r2SCAN predicts that the (101) surface of Lu2Zn4ThO4S5 in I-4m2 has a surface energy of 0.82 J/m². r2SCAN predicts that GdHS in P-6m2 has an energy of formation of -1.74 eV per atom. r2SCAN gives HfCo2Ge in P6_3/mmc a density of 10.83 g/cm³, an energy above competing phases of 90 meV/atom, a cohesive energy of 5.32 eV/atom and a states at Fermi level of 0.39 per eV per atom. HSE06 gives CrTm2O6 in C2/c (remark: 4f levels left out) a theoretical band gap of 3.05 eV. r2SCAN predicts that V6Al4MgLiO16 in R3m (remark: the magnetic order is undecided) has a net moment of 0.18 μB per atom. HSE06 predicts that ZnTiN2 (zinc titanium nitride) in P2_1 has a theoretical band gap of 3.02 eV. r2SCAN+U gives V2TiO7 in R-3 a net moment of 0.00 μB per atom. r2SCAN predicts that GaRh2Fe3 in Immm has an energy of formation of -0.35 eV per atom. r2SCAN predicts that ZnTeO4 in P2/c has a shear modulus of 67 GPa and a Young's modulus of 175 GPa. the study of doping limits (r2SCAN+rVV10, against HSE06's band edges) predicts that AcTe2 in P21/c has a p-type doping limit above the valence-band top of -0.64 eV and a n-type doping limit below the conduction-band bottom of -0.11 eV. r2SCAN+rVV10 gives Al2MgSiO6 in R3 a volume of 8.5 Å³ per atom. r2SCAN predicts that IrHfSc15Si15O56 in C2 has a density of 4.81 g/cm³, an energy above competing phases of 93 meV/atom and a cohesive energy of 6.73 eV/atom. r2SCAN+rVV10 gives RhSc3S6 in F222 a density of 3.56 g/cm³, an energy above competing phases of 64 meV/atom and a cohesive energy of 5.45 eV/atom. r2SCAN gives Mo3N3H in P321 a bulk modulus of 260 GPa. r2SCAN+rVV10 predicts that MnBi10Te7 in C2/m has a density of 8.28 g/cm³, an energy above competing phases of 24 meV/atom, a cohesive energy of 2.78 eV/atom and a states at Fermi level of 0.02 per eV per atom. optB86b-vdW predicts that Bi2PbO4 in C2 has an energy of formation of -1.23 eV per atom. r2SCAN+rVV10 gives the (0001) surface of Y2ThO4ClF in P-3m1 a surface energy of 0.17 J/m². r2SCAN predicts that Hf9ZrInGa3C6Sb in P3m1 has a mean surface energy of the equilibrium shape of 0.75 J/m², a share of the equilibrium shape on its main form of face of 72 %, a flatness of the equilibrium shape of 4.81, an elongation of the equilibrium shape of 1, a sphericity of the equilibrium shape of 0.61 and a formation energy of a 5 nm particle of -0.704 eV per atom. r2SCAN predicts that Ba7LaCo3FeMo4O24 in R3m has a shear modulus of 60 GPa and a Young's modulus of 159 GPa. r2SCAN gives GdKO2 in R-3m a theoretical band gap of 4.11 eV. r2SCAN gives Sc2Be9N8 in P6_3/mmc a volume of 7.8 Å³ per atom. r2SCAN predicts that YKCs2H4F2 in I4/mmm has a volume of 21.7 Å³ per atom. r2SCAN predicts that a neutral Co vacancy in HfCo2Si2 in I4/mmm has a change of the net moment by a vacancy of 0.00 μB. r2SCAN+rVV10 predicts that Cs2SiSb2 in Pccn has a net moment of 0.00 μB per atom. HSE06 with spin-orbit coupling predicts that ordered Na1.5Li1.5Sb in P-3m1 has a theoretical band gap of 1.20 eV. PBEsol gives Cu2BaO4 in Pnma a theoretical least direct gap of 1.22 eV. LDA predicts that Nb4TiS9 in P6_3/mmc has a shear modulus of 41 GPa and a Young's modulus of 102 GPa. r2SCAN gives B2 MgTl in Pm-3m an energy of formation of -0.03 eV per atom. As measured, MgTl (Pm-3m) has a formation enthalpy of -12 kcal/mol (298 K). HSE06 gives SrSiN2 in P21/c a theoretical band gap of 4.06 eV. Measurements on SrSiN2 (P21/c) find an optical gap of 4.2 eV (roughly, at an unstated temperature). r2SCAN+rVV10 gives DyLiO2 in Pnma (remark: 4f levels left out) a theoretical band gap of 5.29 eV. r2SCAN gives orthorhombic lithium thiogallate a volume of 20.1 Å³ per atom. Measurements on it find a volume of 20.01 Å³/atom (diffraction). r2SCAN predicts that TaRuO5 in Cc has a shear modulus of 85 GPa and a Young's modulus of 215 GPa.